Relaxed structures from a DFT study of interstitial H in PbTiO3 (P4mm)

They can include metastable forms and reference structures, such as a clean host or a free molecule. Learned potentials proposed many of the starting structures, and made any amorphous part.

A periodic cell (HO36Pb12Ti12, charge +1), relaxed in r2SCAN with forces of up to 0.11 eV/Å left:
61
Lattice="7.6846 -3.8423 4.4826 3.8423 7.6846 -4.4826 -3.8423 7.6846 4.4826" pbc="T T T"
O 3.876 5.822 -2.791
Ti 5.74 5.637 -2.3
O 1.931 1.916 -0.577
O 1.943 5.775 -0.568
O 1.944 9.599 -0.568
O 5.74 5.647 -0.542
Pb 11.473 3.841 0.046
Pb 3.85 3.839 0.1
Pb 7.679 3.836 0.132
Pb -0.025 3.873 0.074
Pb -0.026 7.7 0.077
Pb 3.872 7.698 0.091
Pb -0.032 11.528 0.073
Pb 3.851 11.553 0.096
Pb 7.728 7.688 0.197
O 5.742 0.012 1.658
O 0.032 1.883 1.703
O 3.813 1.897 1.73
O 7.687 1.913 1.721
O 5.748 3.832 1.721
O 9.607 3.849 1.685
O 1.909 3.89 1.697
O 0 5.787 1.683
O 3.844 5.772 1.696
O 7.691 5.757 1.709
O 1.919 7.696 1.66
O 5.765 7.698 1.695
O 0.002 9.592 1.674
O 3.843 9.619 1.694
O 1.902 11.499 1.682
O 2.01 0.008 1.92
H 2.96 0.033 2.147
Ti 1.928 5.807 2.116
Ti 5.757 5.77 2.146
Ti 1.924 9.59 2.116
Ti 5.762 9.631 2.133
Ti 5.743 1.917 2.164
Ti 9.611 1.933 2.16
Ti 1.898 2.068 2.186
Ti 9.625 5.756 2.159
O 5.783 -1.904 3.915
O 5.768 1.887 3.924
O 1.892 2.055 3.944
O -1.912 5.81 3.905
O 1.886 5.842 3.886
O 5.775 5.79 3.905
O 1.882 9.563 3.885
O 5.804 9.644 3.896
Pb 0.147 7.699 4.38
Pb 3.846 3.868 4.603
Pb 3.875 7.701 4.603
O 5.777 -0.003 6.185
O 3.846 1.934 6.172
O 1.92 3.879 6.181
O 5.753 3.858 6.171
O -0.027 5.794 6.208
O 3.842 5.8 6.182
O 5.805 7.709 6.175
Ti 5.772 1.947 6.634
Ti 1.904 5.788 6.636
Ti 5.761 5.776 6.636
